Crystal; Space group; experiment; Theory; Volume [Å³ per atom]
Ca₁₁C₂N₁₀; P4₂/mnm; -; r²SCAN; 16
Hf₁₅Y₁₆SiO₅₆; R3̄m; -; r²SCAN; 13
scheelite-type HfGeO₄; -; volume 10.34 Å³/atom (diffraction); r²SCAN; 10
TeBrCl; P2₁/c; -; r²SCAN+rVV10; 30
AlZr₃N₂ (aluminum zirconium nitride); P6₃/mmc; -; PBEsol; 15
Ba4TiNb9O18; P4/mmm; -; r²SCAN; 13
Sr3B2S6; C2/c; volume 23.05 Å³/atom (diffraction); r²SCAN+rVV10; 23
Sn₁₅TaTe₁₆ (tin tantalum telluride); R3m; -; r²SCANh; 32
Sm₃Co₂Ge₃ (samarium cobalt germanide); Cmcm; -; r²SCAN; 20
Hg₂CdSe₃ (mercury cadmium selenide); Cc; -; r²SCAN; 29
Ga₅As₃Te₃; Cm; -; r²SCAN+rVV10; 26
CrCd₇Ag₁₆Si₈O₃₂; C2; -; r²SCAN; 13
Rb₃BiBr₆ (rubidium bismuth bromide); Pnma; -; r²SCAN+rVV10; 37
orthorhombic MoB; -; MoB (I41/amd): volume 10.23 Å³/atom (diffraction); r²SCAN+rVV10; 10
HfZr₃ intermetallic; P6/mmm; -; r²SCAN; 23
6R-CaGe₂; R3̄m; -; r²SCAN+rVV10; 23